Simulation summary

At the DFT (r2SCAN) level, substitutional Au on the Cd site (site 2 of 2) in Cd2Hg2MgTe5 in #8 (1 of 6 replaced) shows a theoretical largest gap near EF of 0.581 eV and a theoretical occupied-unoccupied gap of 0.000 eV. At the mTASK level, substitutional S on the P site (site 5 of 7) in AsGaIn7P7 in #6 (1 of 14 replaced) shows a theoretical largest gap near EF of 1.567 eV and a theoretical occupied-unoccupied gap of 0.000 eV. At the GW (G0W0 from r2SCAN) level, substitutional Ni on the Mg site in magnesium peroxide (MgO2) in #205 (1 of 16 replaced) shows a theoretical largest gap near EF of 6.202 eV and a theoretical occupied-unoccupied gap of 6.202 eV. Experiment gives MgO2 (Pa-3) an optical gap of 4.41 eV (nanostructure, UV-Vis absorption). At the r2SCANh level, substitutional Cl on the F site in AtFRa in #129 (1 of 8 replaced) shows a theoretical largest gap near EF of 4.223 eV and a theoretical occupied-unoccupied gap of 4.223 eV.